Computed values

crystal	space group	case	method	remark	result	experiment
VB₃	R3̄m, rhombohedral	on the lattice of WB3	HSE06 hybrid DFT	-	calculated band gap 0.00 eV	-
MoAs	P-6m2	-	rMS-RPBEl	-	density of states within about 0.2 eV of the Fermi level 0.419 states/eV per atom; mean Fermi velocity 5.814 10⁵ m/s; Drude plasma energy (mean over directions) 5.065 eV; Drude plasma energy (in the basal plane) 4.803 eV; Drude plasma energy (along c) 5.551 eV; resistivity times mean free path, ρλ (mean over directions) 12.58 10⁻¹⁶ Ω m²	-
Sc₄AsSbBi₂	P2/m, monoclinic	-	GGA-PBEsol	-	density of states within about 0.2 eV of the Fermi level 0.215 states/eV per atom; shear modulus (Hill average) 37.34 GPa; Young's modulus (Hill average) 95.64 GPa; Poisson's ratio (Hill average) 0.281; longitudinal speed of sound in a polycrystal 4.227 km/s; transverse speed of sound in a polycrystal 2.334 km/s	-
Be₂PbZnTe₄	P3m1, trigonal	-	GGA-PBEsol	without LO-TO splitting	highest zone-center phonon frequency 436 cm⁻¹	-
FeCo₃Pd₂	P2/m, monoclinic	-	GGA-PBEsol	-	bulk modulus 211 GPa	-
CaY₂Pt₃	P4/mmm, tetragonal	-	OFR2	doubtful: it includes the strain energy of another functional's geometry	formation energy -1.12 eV per atom	-
ordered Si₀.₅Ge₀.₅	P6₃mc, hexagonal	-	PET-OMat-S (machine-learned potential)	without LO-TO splitting	highest zone-center phonon frequency 398 cm⁻¹	Si0.5Ge0.5 (diamond-type random alloy, Fd-3m): highest zone-centre phonon = 490 cm⁻¹ (film, 300 K, Raman scattering)
BaSrPdAg	Amm2, orthorhombic	-1% biaxial strain in the (001) plane	r²SCAN+SOC	-	volume 31.0 Å³ per atom	-
iron monoboride (FeB)	Cmcm, orthorhombic	+4.5% shear strain between [100] and [001]	r2SCAN meta-GGA	-	calculated band gap 0.00 eV	unstrained FeB (Pnma): band gap = 0 eV (a metal, no gap)
Li₂In	Cmcm, orthorhombic	-	HSE06 hybrid DFT	-	density of states within about 0.2 eV of the Fermi level 0.228 states/eV per atom	-
TiNb2Mo2N5	P3m1	-	PET-OMAD-S (machine-learned potential)	-	volume 10.1 Å³ per atom	-
MnFe₂Co₃	P2/m, monoclinic	-	PET-OMat-S (machine-learned potential)	-	shear modulus (Hill average) 107.7 GPa; Young's modulus (Hill average) 267.7 GPa; Poisson's ratio (Hill average) 0.243; longitudinal speed of sound in a polycrystal 5.890 km/s; transverse speed of sound in a polycrystal 3.430 km/s; elastic Debye temperature 519.2 K	-
KCu₃O₂	P3̄m1, trigonal	-	AM05	-	volume 18.3 Å³ per atom	-
Hg4ZnS5	I-4m2	-	SevenNet-0 (machine-learned potential)	-	lowest optical phonon at the zone centre (negative if imaginary) 18.63 cm⁻¹	-
ScAlWO₆	P3̄1c, trigonal	-	r2SCAN meta-GGA	-	calculated band gap 2.82 eV	-
wurtzite MgSe	P63mc	+2.4% biaxial strain in the (10-10) plane, other dimensions held	GGA-PBEsol	-	energy relative to the unstrained cell 9.248 meV/atom; mean in-plane stress, positive in tension 2.307 GPa	-
Sr₂H₄SeS₃	Cm, monoclinic	-3% uniaxial strain along [001]	r²SCAN+D3(BJ)	-	energy relative to the unstrained cell 1.184 meV/atom; uniaxial stress, positive in tension -0.521 GPa	-
MoZnB₄	Immm, orthorhombic	-	BEEF-vdW	-	formation energy 0.00 eV per atom	-
Zn5SSe2Te2	R3m	-	PET-OMAD-S (machine-learned potential)	-	formation energy -0.32 eV per atom	-
Ca₂VO₄	I4/mmm, tetragonal	-	PBEsol+SOC	-	density of states within about 0.2 eV of the Fermi level 0.301 states/eV per atom; largest spin moment on one atom 0.697 μB; largest orbital moment on one atom, in size 0.022 μB	-
Sc₂Co₃Ir₃B₄	Cmmm, orthorhombic	-	LAK	doubtful: it includes the strain energy of another functional's geometry	formation energy -0.48 eV per atom	-
beta-cristobalite silicon dioxide	I4̄2d, tetragonal	+4.5% biaxial strain in the (110) plane	r²SCAN+D3(BJ)	-	calculated band gap 6.25 eV	unstrained SiO2 (quartz, P3121): band gap = 9.0 eV (approximate)
CaZrTiPt2	I-4m2	-	PET-OMAD-S (machine-learned potential)	-	elastic constant C44 20.79 GPa; Poisson's ratio (Hill average) 0.377; longitudinal speed of sound in a polycrystal 4.157 km/s; transverse speed of sound in a polycrystal 1.845 km/s; elastic Debye temperature 223.9 K	-
CsPbBr3	R-3c	-1.5% biaxial strain in the (0001) plane	ωB97X	-	calculated band gap 6.67 eV	-